DFT results

eitelite Na2Mg(CO3)2
functional: r2SCAN+D4
ΔEf: -2.06 eV atom⁻¹

Heusler Ni2TiGa
functional: vdW-DF2
volume: 13.7 Å^3/atom
expt.: volume 12.71 Å³/atom (diffraction)

Gd5Si3 (P63/mcm)
functional: optB88-vdW
ΔEf: -0.66 eV atom⁻¹

rock-salt EuSe
functional: DFT-PBE
volume: 28.3 Å^3/atom
expt.: volume 29.66 Å³/atom (diffraction)